Computed values

With DD-r2SCANH, we obtain for rhombohedral BaHf2O6Sr (space group R3) a theoretical smallest direct gap of 7.336 eV.
With PBEsol, we obtain for monoclinic AgTe2Y (space group P2/m) a theoretical smallest direct gap of 0.929 eV.
With r2SCANh, we obtain for fergusonite LaNbO4 (space group C2/c) (ε_biax = +1% in the (010) plane) a theoretical smallest direct gap of 5.203 eV. As measured, unstrained LaNbO4 (monoclinic fergusonite, C2/c) has a band gap of 4.35 eV (powder, UV-vis diffuse reflectance).
Calculations on ScGa2N3 (space group Imm2) with vdW-DF-C09 yield a theoretical smallest direct gap of 2.640 eV.
With HSE06+D3(BJ), we obtain for hexagonal GaTe a theoretical smallest direct gap of 1.484 eV. In the lab, GaTe (P63/mmc) shows a smallest direct gap of 1.45 eV (film, optical transmission).
Calculations on GaAl2P3 (space group P3m1) (at 1.5 GPa) with HSE06 yield a theoretical smallest direct gap of 3.136 eV.
Calculations on rhombohedral As2GeTe4 (space group R-3m) (ε_biax = +1.2% in the (0001) plane) with LDA (remark: doubtful: the gap is so narrow that the bands may be crossed or inverted) yield a theoretical smallest direct gap of 0.196 eV.
With HSE06, we obtain for Sr2Mn2OTe2F2 (space group I4/mmm) (-0.5% uniaxial strain along [110]) a theoretical smallest direct gap of 2.738 eV, a largest on-site spin moment of 4.261 μ_B, an energy relative to the unstrained structure of 0.151 meV per atom and a uniaxial stress (tension positive) of -0.485 GPa.
Calculations on triclinic Li2S2ScSe2Tl (space group P1) with DD-r2SCANH yield a theoretical smallest direct gap of 3.350 eV.
Calculations on tetragonal Ga2MgN4Si (space group I-42m) (ε_biax = +3% in the (001) plane) with evGW@r2SCAN yield a theoretical smallest direct gap of 4.703 eV.
With HSE06, we obtain for monoclinic Mg2SnTe4Tl2 (space group C2/m) a theoretical smallest direct gap of 1.610 eV.
With HISS, we obtain for monoclinic Bi2MgO4 (space group C2/m) a theoretical smallest direct gap of 4.207 eV.
With HISS+SOC, we obtain for monoclinic As3GaIn4Sb2 (space group Cm) a theoretical smallest direct gap of 0.224 eV.
Calculations on rhombohedral MgO3Si (space group R32) with B3PW91 yield a theoretical smallest direct gap of 7.677 eV. In experiments on MgO3Si (enstatite, Pbca), the band gap is 8.8 eV (300 K, normal-incidence specular reflectance).
Calculations on trigonal Cd2HgMgSe4 (space group P3m1) with PBEsol yield a theoretical smallest direct gap of 0.258 eV.
Calculations on cubic IK2O6Y (space group Fm-3m) with r2SCAN+rVV10 yield a theoretical smallest direct gap of 3.166 eV.
With HSE06+D3(BJ), we obtain for rhombohedral HfS2 (space group R-3m) a theoretical smallest direct gap of 2.947 eV.
Calculations on trigonal CdO3Zn2 (space group P3m1) with ωB97X yield a theoretical smallest direct gap of 6.298 eV.
Calculations on Cs2Sn2PSb (space group P3m1) with HSE06 yield a theoretical smallest direct gap of 0.731 eV.
With r2SCAN, we obtain for Ca2SiO4 (space group Pbam) a theoretical smallest direct gap of 4.111 eV.
Calculations on trigonal AlAuS2 (space group P3m1) (in the unit cell of AgAlS2) with PBEsol yield a theoretical smallest direct gap of 1.311 eV.
With r2SCAN, we obtain for Li7TaO6 (space group R3) a theoretical smallest direct gap of 5.238 eV.
With HSEsol, we obtain for monoclinic AgGaO8Se2 (space group C2/m) (-3% biaxial strain parallel to (001), zero out-of-plane strain) a theoretical smallest direct gap of 3.409 eV.
With r2SCANh, we obtain for orthorhombic Na3S2Se2V (space group Fmm2) a theoretical smallest direct gap of 1.638 eV.